| Formula | Symmetry | System | Functional | Remark | Result | observed |
|---|---|---|---|---|---|---|
| GaP(110) slab | - | 9.6-Å-thick slab | rSCAN | doubtful: it includes the strain energy of another functional's geometry | E_surf 0.9 J m⁻² | surface energy 1.5 J/m² (single crystal, (110) face, indentation bend fracture) |
| trigonal CV2(11-20) slab | #164 | 7.2-Å-thick slab | GGA-PBEsol | - | calculated energy band gap 0.0 eV | bulk VC0.5 (alloy, orthorhombic, Pbcn): band gap 0 eV (a metal, no gap) |
| monoclinic BiSbSeTe2 | #8 | neutral antimony vacancy (VSb) (site 1 of 2), periodic cell with 30 atoms | rev-vdW-DF2 | - | calculated largest energy gap near the Fermi level 0.214 eV; calculated HOMO-LUMO energy gap ΔEHL 0.000 eV | - |
| cubic PdTe2 | #205 | - | MACE-MPA-0 (machine-learned potential) | - | volume per atom 25 Å3/atom | PdTe2 (P-3m1): volume 23.90 Å³/atom (113 K, diffraction) |
| Ga4SeS3 | P3m1 | neutral Ga vacancy (site 3 of 4), 32-atom cell, from the pure elements | PET-OMat-S+D3(BJ) (machine-learned potential) | - | formation enthalpy 3.2 eV | - |
| monoclinic ZrTiO4(100) slab | #12 | 12.1-Å-thick slab | rigid-ion Morse (force field) | - | E_surf 1.3 J m⁻² | - |
| Pb2Si4C3Ge3 | Cm | - | r²SCAN | - | volumetric mass density 5.763 g/cm^3; ⟨dNN⟩ 2.046 angstrom; unit-cell edge length a 23.24 angstrom; unit-cell edge length b 3.202 angstrom; unit cell dimension c 6.059 angstrom; conventional-cell β 93.82 degrees | - |
| monoclinic AlGa3O6 | #8 | - | GGA-PBE | doubtful: it includes the strain energy of another functional's geometry | formation energy -2.0 eV per atom | - |
| orthorhombic InGa2P2As | #44 | - | PET-MAD-S 1.6 (machine-learned potential) | - | compression modulus 69 GPa | - |
| tetragonal CsFe2SiAs(100) slab | #107 | 3.7-Å-thick slab | GGA-PBEsol | - | work function φ 4.0 eV | - |
| monoclinic YSc2InN4 | #10 | - | PET-MAD-S 1.6 (machine-learned potential) | - | modulus of rigidity (Hill average) 120.6 GPa; Hill-averaged Young's modulus 294.6 GPa; polycrystalline Poisson's ratio ν (Hill average) 0.222 | - |
| orthorhombic Ge2N2O | #36 | - | PBE+D3 | doubtful: it includes the strain energy of another functional's geometry | formation energy -0.5 eV per atom | - |
| triclinic YInSiGeO7 | #1 | - | GGA-PBE | - | formation energy -2.4 eV per atom | - |
| monoclinic Sc2InAlN4 | #12 | lead dopant on a scandium site (PbSc), substitution level 1/8 | LDA | doubtful: it includes the strain energy of another functional's geometry | energy of substitution 7.9 eV | - |
| rhombohedral GeSb2SeTe3 | #160 | chlorine dopant on a selenium site (ClSe), at a (0001) biaxial strain of -1.5% (ordered structure's axes), site fraction 1/4 | rVV10 | - | energy of substitution -0.4 eV | - |
| InGa2Al2P5 | R3m | (11-20) surface, 5.9 Å film | PET-OMat-S+D3(BJ) (machine-learned potential) | - | E_surf 1.0 J m⁻² | - |
| monoclinic NiWO4(001) slab | #13 | 7.3-Å-thick slab | PBE+U | - | magnetic moment per atom 0.3 Bohr magnetons per atom | - |
| 4H-Ag | #194 | - | GGA-PBEsol | - | unit-cell edge length a 2.872 angstrom; unit cell dimension c 9.335 angstrom | a = 2.886, c = 10 Å (diffraction) |
| rhombohedral PtCuAl4 | #166 | neutral aluminum vacancy (VAl) (4-fold site), periodic cell with 24 atoms | r²SCAN | - | density of electronic states g(E) within roughly 0.4 eV on either side of the Fermi level 0.312 states/eV per atom | - |
| hexagonal TaSi2(0001) slab | - | 11.0-Å-thick slab | GGA-PBE | - | density of electronic states g(E) within roughly 0.2 eV on either side of the Fermi level 0.734 states/eV per atom | - |
| NaTl-type LiCd(111) slab | - | 3.8-Å-thick slab | BLYP | doubtful: it includes the strain energy of another functional's geometry | E_surf 0.5 J m⁻² | - |
| monoclinic Hf2Se3S3 | #6 | two-dimensional (2D) nanosheet, 3 layers thick | PBE+D3(BJ) | - | ⟨dNN⟩ 2.450 angstrom; vertical height h between the lowest and highest atoms 24.21 angstrom; mean interlayer distance 9.035 angstrom | - |
| orthorhombic GaAl5Sb5As | #25 | - | r²SCAN | - | formation energy -0.3 eV per atom | - |
| TiV3Al2C2 | P3m1 | Cd substituting for Al (next to 6 Al and 6 V), 1 in 8 | AM05 | - | density of electronic states g(E) within roughly 0.4 eV on either side of the Fermi level 0.513 states/eV per atom | - |
| orthorhombic Ag2S(010) slab | #63 | 13.9-Å-thick slab | HSE06@PBE | - | calculated energy band gap 2.4 eV | bulk Ag2S (α): band gap 0.9 eV (bulk, approximate) |
| TiHfCN | R3m | neutral Hf vacancy, 28-atom cell, from the pure elements | GGA-PBE | - | formation enthalpy 5.2 eV | - |
| tetragonal In2AlAs3 | #119 | phosphorus dopant on an arsenic site (PAs) (next to 2 Al and 2 In), substitution level 1/15 | PBE+D3 | - | calculated largest energy gap near the Fermi level 0.522 eV; calculated HOMO-LUMO energy gap ΔEHL 0.522 eV | - |
| orthorhombic TlPbI3(110) slab | #63 | 4.4-Å-thick slab | r²SCAN | - | ⟨dNN⟩ 3.170 angstrom; z_max − z_min of the slab's atomic positions 3.163 angstrom; shortest interatomic distance 3.099 angstrom | - |
| monoclinic SbBr3 | #12 | two-dimensional (2D) nanosheet, 1L | PET-OMat-S+D3(BJ) (machine-learned potential) | - | formation energy -0.8 eV per atom | - |
| alpha-CuV2O6(100) slab | - | 6.7-Å-thick slab | r2SCAN+D3(BJ) | doubtful | largest atomic spin magnetic moment 0.622 μB | - |
| monoclinic ZnPS3 | #12 | two-dimensional (2D) nanosheet, 2 layers thick | HSE06@PBE | - | conduction band minimum below the vacuum level 3.4 eV | - |
| rhombohedral GeSb2S2Te2 | #160 | two-dimensional (2D) nanosheet, 2 layers thick | LDA | - | cleaving energy 0.4 J m⁻² | - |